According to PET-OMat-S (machine-learned potential), CoNiAl3 in P3m1 has a volume per atom of 13.7 Å³/atom.
According to DFT-r2SCAN, LaCu3Ni2 in P6/mmm has a volume per atom of 14.7 Å³/atom.
According to DFT-r2SCAN, RuVNb$_{4}$ in Cmmm, orthorhombic has a volume per atom of 16.4 Å³/atom.
According to PET-OMat-S (machine-learned potential), NiFeTi$_{4}$ in Cmmm, orthorhombic has a volume per atom of 14.4 Å³/atom.
According to r2SCAN+D3(BJ), ZnSc$_{2}$N in Cmcm, orthorhombic has a volume per atom of 14.8 Å³/atom.
At the DFT-r2SCAN level, Ir$_{2}$ZrCa in P4/mmm, tetragonal shows a volume per atom of 18.8 Å³/atom.
At the DFT-r2SCAN level, SnPb$_{3}$Se$_{4}$ in C2/m, monoclinic shows a volume per atom of 28.9 Å³/atom.
According to DFT-PBEsol, SnPb4Si in Cm has a volume per atom of 35.7 Å³/atom.
In experiments on GaV4S8 (F-43m), the volume is 17.34 Å³/atom (diffraction). At the DFT-PBEsol level, GaV$_{4}$S$_{8}$ in F$\bar{4}$3m, cubic shows a volume per atom of 16.5 Å³/atom.
According to MACE-MPA-0+D3(BJ) (machine-learned potential), SnS2 in C2/m has a volume per atom of 22.2 Å³/atom.
When CoSb2O6 (P42/mnm) is measured, the volume is 11.14 Å³/atom (diffraction). At the MACE-MPA-0 (machine-learned potential) level, CoSb$_{2}$O$_{6}$ in P$\bar{3}$1m, trigonal (remark: not the ground state) shows a volume per atom of 12.2 Å³/atom.
At the DFT-HSE06 level, K$_{2}$BrClF$_{2}$ in Fmm2, orthorhombic shows a volume per atom of 24.0 Å³/atom.
At the PET-OMat-S (machine-learned potential) level, TiRhCuSn in F-43m shows a volume per atom of 15.7 Å³/atom.
At the DFT-r2SCAN level, Zn$_{2}$SrGe$_{2}$ in P4/nmm, tetragonal shows a volume per atom of 20.2 Å³/atom.
At the DFT-PBEsol level, PbCsAs in R3m, rhombohedral (remark: doubtful: it relaxed to a cell whose proportions differ from the given one's by over 8%) shows a volume per atom of 36.6 Å³/atom.
According to DFT-PBEsol, SrSiBi$_{2}$O$_{8}$ in P$\bar{3}$, trigonal has a volume per atom of 13.7 Å³/atom.
Experimentally, ZrPbO3 (Pbam) has a volume of 14.25 Å³/atom (300 K, diffraction). At the r2SCAN+rVV10 level, ZrPbO$_{3}$ in P2$_{1}$/c, monoclinic shows a volume per atom of 14.8 Å³/atom.
As measured, IrTi3 (Pm-3n) has a volume of 15.64 Å³/atom (diffraction). According to DFT-PBEsol, IrTi$_{3}$ in Fm$\bar{3}$m, cubic has a volume per atom of 15.0 Å³/atom.
At the DFT-r2SCAN level, AgScRbCsF$_{6}$ in R3, rhombohedral shows a volume per atom of 17.6 Å³/atom.
At the DFT-r2SCAN level, La$_{4}$Se$_{3}$S$_{5}$ in P1, triclinic shows a volume per atom of 24.4 Å³/atom.
At the DFT-r2SCAN level, AuSr$_{2}$ in Pnnm, orthorhombic shows a volume per atom of 41.6 Å³/atom.
According to EAM (force field), Pd$_{3}$Pt$_{3}$Mo in P6$_{3}$/m, hexagonal has a volume per atom of 15.2 Å³/atom.
At the WC level, ZnBe$_{3}$Te$_{4}$ in P$\bar{4}$3m, cubic shows a volume per atom of 23.6 Å³/atom.
Experiment gives SnSe (Fm-3m) a volume of 27.27 Å³/atom (diffraction). At the r2SCAN+rVV10 level, SnSe in Cc, monoclinic shows a volume per atom of 27.2 Å³/atom.
According to PET-OMat-S (machine-learned potential), rhombohedral NaN$_{3}$ has a volume per atom of 15.2 Å³/atom.
At the rVV10 level, MgGe$_{2}$I$_{6}$ in C2/m, monoclinic shows a volume per atom of 36.1 Å³/atom.
At the MACE-MPA-0 (machine-learned potential) level, TiRu5Si4 in P4/mmm shows a volume per atom of 12.9 Å³/atom.
At the DFT-PBEsol level, Sn$_{3}$In$_{5}$Au$_{2}$Cu$_{2}$ in Fmm2, orthorhombic shows a volume per atom of 22.4 Å³/atom.
According to DFT-PBEsol, Nb$_{2}$La$_{2}$Ca$_{3}$BaO$_{12}$ in Pm, monoclinic has a volume per atom of 14.5 Å³/atom.
According to DFT-HSE06, Ra2MgF6 in I4/mmm has a volume per atom of 16.0 Å³/atom.
At the PET-MAD-S 1.6+D3(BJ) (machine-learned potential) level, SnCd$_{2}$Br$_{6}$ in C2/m, monoclinic shows a volume per atom of 30.6 Å³/atom.
When Sr2YTaO6 (P21/c) is measured, the volume is 14.04 Å³/atom (293 K, diffraction). At the DFT-r2SCAN level, Sr2YTaO6 in I4/m shows a volume per atom of 14.2 Å³/atom.